First-principles data

Task: estimate the HSE06 result for BaPb2(CO3)2F2 in R-3m.
Answer: calculated band-gap energy 5.43 eV

Task: estimate the PBE result for AgHgF8 in P-1.
Answer: calculated band-gap energy 0.00 eV

Task: estimate the HSE06 result for NaAgI2 in P4/mmm.
Answer: calculated band-gap energy 1.96 eV

Q: What does HSE06 give for K3AuCl2 in I4/mmm?
A: The calculated band-gap energy is 3.50 eV.

Task: estimate the HSE06 result for sulvanite-type Cu3TaSe4.
Answer: calculated band-gap energy 2.48 eV
In experiments on it, the band gap is 2.43 eV (powder, optical absorption).

Q: What does r2SCANh give for BaPb2TeO6 in C2/m?
A: The calculated band-gap energy is 3.20 eV.

Task: estimate the HSE06 result for WTeSe in P63mc.
Answer: calculated band-gap energy 1.27 eV

Task: estimate the r2SCAN+rVV10 result for TiMn4Cu2Sn in I4/mmm.
Answer: calculated band-gap energy 0.00 eV